Computed values

Compound, Space group, Case, Theory, Remark, Result, measured
GeSiCSn, Cm, +1.5% biaxial strain in the (001) plane, DFT-r2SCAN, -, longest distance from C to its first shell of neighbours 1.874 Å; strain normal to the (001) plane -0.919 %, -
AlB2-type hafnium diboride, -, -, DFT-r2SCAN, -, density of states within about 0.2 eV of the Fermi level 0.089 states/eV per atom, -
marcasite-type ruthenium ditelluride, -, uniaxial [100] strain of +2.4%, PET-MAD-S 1.6 (machine-learned potential), -, lowest optical phonon at the zone centre (negative if imaginary) 102.8 cm⁻¹, -
Br2 Li1 Na1, "P4/mmm, no. 123", -, DFT-PBEsol, -, lowest optical phonon at the zone centre (negative if imaginary) 47.04 cm⁻¹; mean electronic relative permittivity 3.187; long-wavelength refractive index (mean over directions) 1.785; birefringence (extraordinary less ordinary index) 0.000, -
Hf1 In2 Mg1 O6, "P-3m1, no. 164", uniaxial [11-20] strain of +0.75%, DFT-r2SCAN, -, electron effective mass 0.33 m_e, -
Sn2SSe, P4/mmm, -1.6% uniaxial strain along [100], WC, -, volume 25.6 Å³/atom, -
ZnIn2SnO6, R-3, -, SevenNet-l3i5 (machine-learned potential), -, lowest optical phonon at the zone centre (negative if imaginary) 99.24 cm⁻¹, -
C1 Pb1 Si1 Sn1, "R3m, no. 160", -, DFT (LDA), -, density of states within about 0.2 eV of the Fermi level 0.303 states/eV per atom, -
Ga1 N8 Sc6 Y1, "C2/m, no. 12", -, PET-OMat-S (machine-learned potential), -, volume 11.8 Å³/atom, -
S4 Se1 Zn5, "R3m, no. 160", uniaxial [1-100] strain of +1%, PET-OMat-S (machine-learned potential), -, volume 21.0 Å³/atom, -
Al1 Ga1 O6 Sc2, "P-6m2, no. 187", -, DFT-PBE, -, calculated smallest direct gap 3.609 eV, -
Al3PAs2, P3m1, +1.2% biaxial strain in the (0001) plane, DFT-PBEsol, -, lowest optical phonon at the zone centre (negative if imaginary) 66.24 cm⁻¹; mean electronic relative permittivity 9.204, -
CrCl3 (chromic chloride), -, "nanosheet, fixed CrBr3 cell", DFT-PBE, -, electron affinity 5.48 eV, -
Al1 As1 In1 Sb1, "Pm, no. 6", -, PET-OMAD-S+D3(BJ) (machine-learned potential), -, volume 27.6 Å³/atom, -
C2 Ge1 Pb3, "P3m1, no. 156", uniaxial [0001] strain of +3%, DFT-PBE, -, "density of states within about 0.2 eV of the Fermi level 0.280 states/eV per atom; energy relative to the unstrained cell 4.800 meV/atom; uniaxial stress, positive in tension 1.820 GPa", -
Y2GeO5 (yttrium oxyorthogermanate), "C2/c, no. 15", +1.2% biaxial strain parallel to (100), DFT-PBEsol, -, lattice constant a 14.76 Å; lattice constant b 6.881 Å; lattice constant c 10.52 Å; density 4.847 g/cm³; mean distance to the nearest neighbour 1.921 Å; shortest distance from Y to its first shell of neighbours 2.196 Å, "Y2GeO5 (C2/c): b = 6.829 Å (300 K, powder XRD, on the paper's own axes); unstrained Y2GeO5 (phase not stated): density = 4.83 g/cm³"
Co3 Fe2 Pt3, "P4mm, no. 99", -, PET-OMat-S (machine-learned potential), without LO-TO splitting, highest zone-center phonon 241 cm-1, -
Cd1 Ni1 O6 Ti2, "R3, no. 146", -, WC, doubtful, hole mass (harmonic mean over directions) 4.250 m_e, -
defect chalcopyrite cadmium aluminum sulfide, "I-4, no. 82", at 2 GPa, DFT-PBEsol, without LO-TO splitting, highest zone-center phonon 464 cm-1, "CdAl2S4 (I-4) at ambient pressure: highest zone-centre phonon = 446.9 cm⁻¹ (single crystal, Raman scattering at room temperature)"
Ba (elemental barium), "Im-3m, no. 229", -, DFT-r2SCAN, -, density of states within about 0.4 eV of the Fermi level 1.423 states/eV per atom; shear modulus (Hill average) 6.14 GPa; Young's modulus (Hill average) 14.89 GPa; elastic constant C11 13.00 GPa; elastic constant C12 6.43 GPa; elastic constant C44 9.33 GPa, "shear modulus = 5 GPa, Young's modulus = 12.8 GPa (A2, 298 K), C11 = 12.6 GPa (single crystal), C12 = 8 GPa (single crystal), C44 = 9.5 GPa (single crystal)"
Cd1 S2 Zn1, "P3m1, no. 156", +0.5% biaxial strain parallel to (0001), DFT-PBEsol, -, lattice constant a 3.957 Å; lattice constant c 13.01 Å; density 4.553 g/cm³; mean distance to the nearest neighbour 2.392 Å; shortest distance from S to its first shell of neighbours 2.316 Å; longest distance from S to its first shell of neighbours 2.516 Å, -
ErAs, Fm-3m, -, DFT-PBEsol, not the ground state, volume 23.5 Å³/atom, volume = 23.54 Å³/atom (diffraction)
2H-germanium, -, -2% biaxial strain parallel to (0001), PET-OMat-S (machine-learned potential), without LO-TO splitting, highest zone-center phonon 290 cm-1, "unstrained Ge (4-layer polytype, P63/mmc): highest zone-centre phonon = 299 cm⁻¹ (powder, Raman)"
V5B2Si T2 phase, -, uniaxial [110] strain of -1%, PET-OMAD-S (machine-learned potential), -, "energy relative to the unstrained cell 1.300 meV/atom; uniaxial stress, positive in tension -3.846 GPa", -